{"formula": "orthorhombic Cu5CoSn2", "sg": "Pmm2", "case": "P = 2.5 GPa", "xc": "DFT (PBE)", "a-axis lattice constant [Å]": 4.293, "lattice constant b [Å]": 5.354, "cell parameter along the c axis [Å]": 4.843, "crystallographic density D_x [g/cm^3]": 9.161, "mean distance to the closest neighbouring atom [Å]": 2.595, "shortest bond length from Cu to its first coordination sphere [Å]": 2.565}
{"formula": "GeC5", "sg": "P3m1", "case": "+2.4% biaxial strain in the (0001) plane, other dimensions held", "xc": "GFN1-xTB (tight binding)", "remark": "doubtful", "effective mass of electrons [m0]": 0.77}
{"formula": "periclase (magnesium oxide)", "lab value": "longitudinal speed of sound 9.709 km/s (rock salt, 293 K, Hill average of single-crystal constants, resonance), transverse speed of sound 5.76 km/s (293 K), Debye temperature 946 K (limit as T approaches 0 K)", "xc": "SevenNet-l3i5 (machine-learned potential)", "longitudinal sound velocity v_l (polycrystalline) [km/s]": 8.766, "speed of sound (shear waves, polycrystal) [km/s]": 5.350, "Debye temperature derived from elastic moduli [K]": 826.8}
{"formula": "cadmium bromide (CdBr2)", "case": "2D slab", "xc": "DFT (PBEsol)", "CBM depth below vacuum [eV]": 4.03}
{"formula": "corundum V2O3", "sg": "R-3c", "case": "-2.4% uniaxial strain along [0001]", "xc": "DFT (PBEsol)", "average transverse strain [%]": 0.984}
{"formula": "tetragonal Li5TiNAs2", "sg": "P4/mmm", "xc": "MACE-MPA-0 (machine-learned potential)", "incompressibility [GPa]": 48}
{"formula": "Bi2RuAlO6", "sg": "I4/m", "xc": "HSE03", "magnetic moment per atom [Bohr magnetons per atom]": 0.11}
{"formula": "rhombohedral ordered Cs0.5Rb0.5H", "sg": "R-3m", "xc": "PBE+D3", "remark": "doubtful", "directionally averaged hole effective mass (harmonic mean) [m0]": 0.785}
{"formula": "rhombohedral NiPtAl5", "sg": "R3m", "xc": "DFT (r2SCAN)", "DOS within ~0.2 eV of E_F [states/eV per atom]": 0.363}
{"formula": "rhombohedral PbSnSb2", "sg": "R3m", "xc": "PET-OMAD-S+D3(BJ) (machine-learned potential)", "elastic stiffness coefficient c11 [GPa]": 45.27, "elastic stiffness coefficient c12 [GPa]": 19.54, "elastic stiffness coefficient c13 [GPa]": 16.50, "elastic stiffness coefficient c33 [GPa]": 53.33, "elastic stiffness coefficient c44 [GPa]": -16.65}
{"formula": "cubic Li2AgSn", "sg": "Fm-3m", "lab value": "volume 17.68 Å³/atom (diffraction)", "xc": "rVV10", "volume [Å3/atom]": 17.8}
{"formula": "wurtzite-stannite silver zinc tin sulfide", "xc": "DFT (PBEsol)", "lowest optical phonon frequency at Γ (imaginary shown as negative) [cm^-1]": 30.97}
{"formula": "tetragonal GeZrO4", "sg": "P-4m2", "xc": "optB86b-vdW", "remark": "doubtful", "directionally averaged hole effective mass (harmonic mean) [m0]": 1.570}
{"formula": "monoclinic Al3B5N4P4", "sg": "Cm", "xc": "DFT (PBE)", "volume [Å3/atom]": 12.1}
{"formula": "hcp copper", "xc": "ADP (force field)", "lowest optical phonon frequency at Γ (imaginary shown as negative) [cm^-1]": 112.4}
{"formula": "tetragonal Sr2TiSnO6", "sg": "P4/mmm", "xc": "DFT (PBEsol)", "ΔE_f [eV per atom]": -2.77}
{"formula": "rhombohedral PbCdSeTe", "sg": "R3m", "case": "with the lattice vectors of PbZnSeTe", "xc": "r2SCAN+rVV10+SOC", "calculated energy band gap [eV]": 0.00}
{"formula": "monoclinic Fe2PdNiB4", "sg": "Pm", "xc": "MACE-MPA-0 (machine-learned potential)", "lowest optical phonon frequency at Γ (imaginary shown as negative) [cm^-1]": 134.7}
{"formula": "trigonal GaAl2As2P", "sg": "P3m1", "xc": "r2SCAN+D4", "volume [Å3/atom]": 21.8}
{"formula": "monoclinic ordered MnSi0.5Ge0.5", "sg": "P21", "xc": "DFT (PBE)", "shortest bond length from Mn to its first coordination sphere [Å]": 2.297, "longest Mn bond length in the first coordination shell [Å]": 2.873}
{"formula": "ordered Sn0.5Ge0.5Se", "case": "2D slab", "xc": "HSEsol", "calculated energy band gap [eV]": 1.47}
{"formula": "trigonal ordered Mg0.5Zn0.5O", "sg": "P3m1", "xc": "revPBE", "remark": "doubtful: it includes the strain energy of another functional's geometry", "structural energy difference relative to the C2/m form [meV/atom]": -62.21}
{"formula": "orthorhombic ordered WS1.5Se0.5", "sg": "Imm2", "xc": "optB88-vdW", "remark": "doubtful: it includes the strain energy of another functional's geometry", "ΔE_f [eV per atom]": -0.89}
{"formula": "hexagonal Rb6AuCuO2", "sg": "P-6m2", "case": "(0001) plane strained biaxially by +3.6%", "xc": "PET-MAD-S 1.6 (machine-learned potential)", "total energy per atom referenced to zero strain [meV/atom]": 5.338, "average in-plane normal stress (+ tensile, − compressive) [GPa]": 0.628}
{"formula": "GeSi9", "sg": "I-4", "case": "on the lattice of SnSi9", "xc": "GLLB-SC", "remark": "doubtful", "effective mass of electrons [m0]": 0.28}
{"formula": "orthorhombic Li2Mg", "sg": "Cmcm", "case": "with the lattice vectors of Li2In", "xc": "DFT (r2SCAN)", "calculated energy band gap [eV]": 0.00}
{"formula": "LaAlO3", "sg": "Imma", "lab value": "LaAlO3 (perovskite): band gap 5.6 eV (d-state bandgap)", "xc": "HSE06@PBE", "calculated energy band gap [eV]": 5.49}
{"formula": "SiC3", "sg": "P-4m2", "case": "+4.5% biaxial strain in the (001) plane", "xc": "TPSS", "calculated energy band gap [eV]": 1.57}
{"formula": "Cd6S3SeTe2", "sg": "P3m1", "xc": "PET-OMat-S (machine-learned potential)", "remark": "without LO-TO splitting", "ω_max(Γ) [cm^-1]": 273}
{"formula": "titanium diselenide (TiSe2)", "case": "2D slab, in-plane strain: -3%, biaxial", "xc": "vdW-DF-cx", "remark": "without LO-TO splitting", "ω_max(Γ) [cm^-1]": 316}
{"formula": "tetragonal PbAlS2F", "sg": "P4/mmm", "case": "+6.75% shear, axes [001] and [100]", "xc": "DFT (LDA)", "remark": "doubtful: the gap is so narrow that the bands may be crossed or inverted", "calculated energy band gap [eV]": 0.10}
{"formula": "trigonal Al3Sb2As", "sg": "P3m1", "xc": "DFT (PBE)", "remark": "without LO-TO splitting", "ω_max(Γ) [cm^-1]": 344}